- Al$_{2}$MoTi$_{3}$ in P$\bar{3}$m1, #164: PBEsol+DMFT at 600 K with a fixed double counting, paramagnetic E$_{g}$ (DMFT, paramagnetic) 0.0 eV, effective mass enhancement from dynamical mean-field theory 1.20, Sommerfeld parameter γ per f.u. in dynamical mean-field theory (DMFT) 6.6 mJ/(mol K²), largest DMFT instantaneous on-site magnetic moment (z component) 1.68 μB, largest dynamically screened local magnetic moment along a single axis in the paramagnetic phase (DMFT) 0.16 μB
- MgTeO4 in P2/c, (010) surface: r²SCAN ionization energy 7.64 eV
- InRbTe in Cmcm, #63: r²SCAN formation energy from the elements -0.84 eV per atom
- Al$_{5}$Ti$_{2}$Sc(1 1 4) slab in I4/mmm, #139: r²SCAN surface energy γ 1.57 J/m2
- NiCu$_{2}$TeO$_{6}$ in Ibca, #73: r2SCAN+U+rVV10 bulk modulus K 172 GPa
- SrV3O9 in C2221: a test of r2SCAN+U's magnetic order (no splitting calculated) (remark: not an altermagnet) average altermagnetic spin splitting (HSE06) 0.000 eV
- C$_{6}$H$_{3}$N$_{2}$SBr in P$\bar{1}$, #2: r2SCAN+rVV10 volume 12.6 Å^3/atom; vs measured: volume = 13.04 Å³/atom (293 K, diffraction)
- CuCoMnGe$_{2}$(10$\bar{1}$1) slab in P3m1, #156: r²SCAN surface energy γ 1.28 J/m2
- Al$_{2}$SbAs(1 1 2) slab in P$\bar{4}$m2, #115: r2SCAN+rVV10 surface energy γ 0.81 J/m2
- MnCr2O8 in P-3: HSE06+D3 volume 13.0 Å^3/atom
- CdZn3Se4 in P-43m: r2SCAN+rVV10 bulk modulus K 64 GPa
- Ca$_{6}$N$_{3}$H$_{2}$Br in P$\bar{3}$m1, #164: r²SCAN net magnetization 0.00 μ_B/atom
- Fe$_{8}$MnZn$_{3}$O$_{16}$ in P$\bar{4}$m2, #115: r2SCAN+U theoretical density 5.21 g/cm^3, ΔE vs. competing phases 0 meV atom⁻¹
- Sn$_{2}$Pd$_{8}$Mg in Immm, #71: r²SCAN volume 16.5 Å^3/atom
- lithium calcium orthosilicate (Li$_{2}$CaSiO$_{4}$) in I$\bar{4}$2m, #121, (1 0 0) surface plane: r2SCAN+rVV10 surface energy γ 1.35 J/m2
- In$_{2}$PdBa$_{3}$ in Pnma, #62: r²SCAN net magnetization 0.00 μ_B/atom
- FeBa$_{2}$O$_{3}$Br in P4/nmm, #129: derived from the RPA on the spins' coupling (on r2SCAN+U's orbitals) RPA energy of the ferromagnetic state relative to the most stable antiparallel order 132 meV per magnetic atom
- orthorhombic lithium manganese dioxide: PBE0 volume 9.2 Å^3/atom; vs measured: volume = 9.23 Å³/atom (diffraction)
- IrV$_{6}$Si in Pm$\bar{3}$, #200: r²SCAN modulus of rigidity (G) 113 GPa, elastic modulus (E) 291 GPa
- Mg$_{3}$Sr$_{2}$H$_{10}$ in C2/m, #12: HSE computed E$_{g}$ 3.88 eV
- P4S10 in P-1, (1-10) surface: r2SCAN+D4 ionization energy 6.65 eV
- PtGeSe in Pca2$_{1}$, #29: r²SCAN computed E$_{g}$ 0.60 eV
- SrZn(CO3)2 in R-3, (0001) surface: r2SCAN+rVV10 surface energy γ 0.80 J/m2
- Cs2TeSe4 in C2/m, (22-1) surface: r2SCAN+rVV10 surface energy γ 0.29 J/m2
- Ni$_{4}$ZnO$_{8}$ in R$\bar{3}$m, #166: r2SCAN+U computed E$_{g}$^dir 0.29 eV
- L12 Ni3Pt in Pm-3m: r²SCAN theoretical density 12.96 g/cm^3, ΔE vs. competing phases -10 meV atom⁻¹, cohesive energy 5.00 eV per atom, electronic DOS g(E$_{F}$) 1.29 per eV per atom
- ScSBr in Pmmn, #59: diffusion Monte Carlo on cohesion (with LDA's fixed nodes) diffusion Monte Carlo cohesive energy 4.83 eV per atom
- CoMn$_{2}$Si(1 0 1) slab in I$\bar{4}$m2, #119: r²SCAN surface energy γ 2.09 J/m2
- SnPt$_{2}$Sb$_{3}$(1 1 $\bar{1}$) slab in P2$_{1}$, #4: r²SCAN surface energy γ 0.93 J/m2
- CaV$_{2}$P$_{2}$O$_{8}$ in C2/c, #15: r2SCAN+U volume 12.3 Å^3/atom
- Ni$_{4}$ZrHf$_{2}$Si$_{4}$ in Immm, #71, temperature: 300: Boltzmann equation in r2SCAN (remark: without scattering by electrons; metallic, and in good metals electrons carry most of the heat; the lattice part leaves out scattering by electrons, so may be too high) direction-averaged lattice contribution to the thermal conductivity at 300 K from Boltzmann transport theory at the r2SCAN level 13.15 W/m-K, lattice contribution to the thermal conductivity along the least conducting axis at 300 K, calculated by solving the BTE with the r²SCAN functional 10.53 W/m-K, ratio of maximum to minimum directional lattice thermal conductivity at 300 K from the Boltzmann transport equation with the r2SCAN functional 1.41
- SnHgTl$_{2}$Se$_{4}$ in I$\bar{4}$2m, #121: r2SCAN+rVV10 net magnetization 0.00 μ_B/atom